Simulation summary

Within PBEsol+D3(BJ), a sheet of Bi4Sb2Te9 is found to have a VBM depth below vacuum of 5.22 eV.
Within PBE+D3(BJ), a two-dimensional crystal of GaSe (gallium selenide) is found to have a VBM depth below vacuum of 5.58 eV.
Within PBE+D3(BJ), a two-dimensional crystal of Sb₂Se₂Te (R3m, rhombohedral) (3 layers) (remark: doubtful) is found to have a VBM depth below vacuum of 5.38 eV.
Within PBEsol, the (112̄0) facet of ordered HgS₀.₅Te₀.₅ (R3m, rhombohedral) (6.6 Å film) is found to have a VBM depth below vacuum of 5.21 eV.
Within PBEsol, the (101̄0) facet of LuF₃ (lutetium fluoride) (P3̄m1, trigonal) (9.9 Å film) is found to have a VBM depth below vacuum of 9.02 eV.
A sheet of SnO (Pnma) (4 layers) was studied in LDA, where its VBM depth below vacuum equals 5.15 eV. In experiments on SnO (P4/nmm), the ionisation energy is 4.65 eV (film, p-type, measured in air, photoelectron spectroscopy in air).
The (0 1 0) facet of CaZrS₃ (calcium zirconium sulfide) (Pnma, orthorhombic) (3.7 Å film) was studied in LDA, where its VBM depth below vacuum equals 6.39 eV.
Within LDA, the (0 1 0) facet of Sc₂InN₃ (Immm, orthorhombic) (9.1 Å film) is found to have a VBM depth below vacuum of 4.48 eV.
Within r2SCAN+rVV10, a two-dimensional crystal of HfSnO₃ (R3̄, rhombohedral) (1 layer) is found to have a VBM depth below vacuum of 5.86 eV.
Within LDA, a two-dimensional crystal of Ge₃H (with F for the outermost H) is found to have a VBM depth below vacuum of 7.23 eV.
Within r2SCAN, a two-dimensional crystal of Bi₂Sb₂S₃Te₃ (remark: doubtful) is found to have a VBM depth below vacuum of 6.25 eV.
A two-dimensional crystal of Pt₂S₂TeSe was studied in PBE (remark: doubtful), where its VBM depth below vacuum equals 6.21 eV.
The (112̄0) facet of Al₂CS (R3m, rhombohedral) (6.9 Å film) was studied in PBEsol, where its VBM depth below vacuum equals 4.90 eV.
A two-dimensional crystal of InAgI₄ (P2/m, monoclinic) (1 layer) was studied in PBE, where its VBM depth below vacuum equals 5.54 eV.
Within r2SCAN, the (0 1 0) facet of Zn₅S₂Se₂Te (Imm2, orthorhombic) (8.0 Å film) is found to have a VBM depth below vacuum of 5.43 eV.
Within PBE, the (11-20) surface of Al2AsSb (P3m1) (4.2 Å film) is found to have a VBM depth below vacuum of 5.43 eV.
Within LDA, the (11-20) surface of InAlN2 (P3m1) (8.2 Å film) is found to have a VBM depth below vacuum of 5.57 eV.
The (1 0 0) facet of Al₂GaP₃ (Imm2, orthorhombic) (5.8 Å film) was studied in r2SCAN, where its VBM depth below vacuum equals 5.79 eV.
Within optB86b-vdW, a two-dimensional crystal of 3R-molybdenum disulfide (R3m, rhombohedral) (1 layer) is found to have a VBM depth below vacuum of 6.08 eV. In the lab, MoS2 (2H monolayer, P63/mmc) shows an ionisation energy of 6.02 eV (monolayer, UPS).
Within LDA, the (112̄0) facet of ordered Cd₀.₅Zn₀.₅Se (R3m, rhombohedral) (16.8 Å film) is found to have a VBM depth below vacuum of 5.72 eV.
Within LDA, the (112̄0) facet of GaIn₂AsSb₂ (P3m1, trigonal) (6.7 Å film) is found to have a VBM depth below vacuum of 4.86 eV.
The (112̄0) facet of ordered SnS₀.₅Te₀.₅ (R3̄m, rhombohedral) (4.3 Å film) was studied in HSE06, where its VBM depth below vacuum equals 5.13 eV.
Within HSE06@PBE, a sheet of Hf3ZrSe8 (P-3m1) (1 layer) is found to have a VBM depth below vacuum of 5.92 eV.
The (100) surface of Ga2AlAsSb2 (Imm2) (8.6 Å film) was studied in HSE06@PBE, where its VBM depth below vacuum equals 4.97 eV.
The (0 0 1) facet of powellite (calcium molybdate) (8.7 Å film) was studied in MS2, where its VBM depth below vacuum equals 7.67 eV.
Within PBEsol, a sheet of Al2TeSe is found to have a VBM depth below vacuum of 5.58 eV.
Within HSE06, a two-dimensional crystal of ScSbSe₂Te (remark: doubtful) is found to have a VBM depth below vacuum of 6.48 eV.
Within RPBE, the (0001) surface of beta-Si3N4 (P63/m) (5.8 Å film) is found to have a VBM depth below vacuum of 5.97 eV.
Within PBE, the (112̄0) facet of Zn₄MgS₄Se (R3m, rhombohedral) (5.9 Å film) is found to have a VBM depth below vacuum of 6.13 eV.
Within MS2, the (10-10) surface of wurtzite CdTe (P63mc) (11.9 Å film) is found to have a VBM depth below vacuum of 5.38 eV. Experimentally, CdTe (F-43m) has an ionisation energy of 5.8 eV.
A sheet of 1T-HfSe2 (P-3m1) (4 layers) was studied in LDA, where its VBM depth below vacuum equals 5.53 eV.
Within PBE+D3(BJ), a two-dimensional crystal of paraguanajuatite (bismuth selenide) (2 layers) is found to have a VBM depth below vacuum of 5.58 eV.